First-principles data

compound	space group	system	theory	remark	result	measured
alpha-V2O5	Pmmn	-	HSE	-	calculated smallest direct gap 3.638 eV	smallest direct gap = 2.3 eV (powder, diffuse reflectance)
PbSn3O8	Cmmm	-	SevenNet-0 (machine-learned potential)	-	energy of formation -1.5 eV/atom	-
SnPt3S8	P-3m1	sheet, 2 layers	PBE+D3(BJ)	-	ionization energy 5.8 eV	-
NbMo3S8	P-6m2	neutral S self-interstitial, supercell of 36 atoms	PBE+D3(BJ)	-	density of states within about 0.4 eV of the Fermi level 0.189 states/eV per atom	-
GeSi5N8	Pm	neutral N vacancy (site 7 of 8), 28-atom cell, μi = μi(pure element)	GGA-PBEsol	doubtful	defect formation energy 3.5 eV	-
Cu2O	Pn-3m	(111) surface, 7.3 Å film	rigid-ion Morse (force field)	-	surface energy 0.7 J/m2	-
MnNi3	-	slab cut parallel to the (111) plane, ≈8 Å thick, Ni → Co substitution at the outermost Ni sites	GGA-PBEsol	-	calculated band gap 0.0 eV	-
Sr2HfRuO6	I4/m	(100)-oriented surface, 8.5 Å slab	SevenNet-l3i5 (machine-learned potential)	-	surface energy 1.1 J/m2	-
SiZrO4	I-4m2	substitutional Ta impurity at the Zr site, 1 in every 5, with -3.6% equibiaxial strain parallel to (001) in the ordered crystal's frame	GGA-PBE	-	lattice constant a 3.618 Å; lattice constant c 10.26 Å; mean distance from the doped site to its 4 nearest neighbours 1.946 Å; change in volume per atom -0.539 %	-
Zr2InN3	Immm	-	GGA-PBE	-	mean distance from In to its 6 nearest neighbours 2.336 Å	-
PtCuAl4	I422	Sn substituting for Al, 1 in 16	GGA-PBEsol	-	substitution energy 0.5 eV	-
NbSb5O6	I4/mmm	-	GGA-PBEsol	-	density of states within about 0.4 eV of the Fermi level 0.248 states/eV per atom; highest zone-centre vibration of the computed cell 454.9 cm⁻¹	-